DFT results

| formula | symmetry | case | method | V/N [A^3/atom] | measured |
|---|---|---|---|---|---|
| Cu3Se2 | R32 | - | optB86b-vdW | 16.8 | Cu3Se2 (P-421m): volume = 17.56 Å³/atom (diffraction) |
| PbCdTeSe | P4/mmm | - | PBEsol+D3(BJ) | 27.0 | - |
| wurtzite lithium bromide | - | under an applied pressure of 4.5 GPa | LDA | 20.0 | LiBr (Fm-3m) at ambient pressure: volume = 20.81 Å³/atom (diffraction) |
| CSe2 (carbon diselenide) | Cmce | under an applied pressure of 2 GPa | rVV10 | 24.1 | - |
| Pb4SnSe3Te2 | I4mm | -1% biaxial strain in the (001) plane | PBEsol | 29.6 | - |
| Ba-Ca compound BaCa6 | R-3 | - | PBEsol | 42.3 | - |
| magnesium hafnium nitride MgHfN2 | P3m1 | - | HSE06 | 12.4 | - |
| BaRu2GeP | I4mm | - | PET-OMAD-S (machine-learned potential) | 19.8 | - |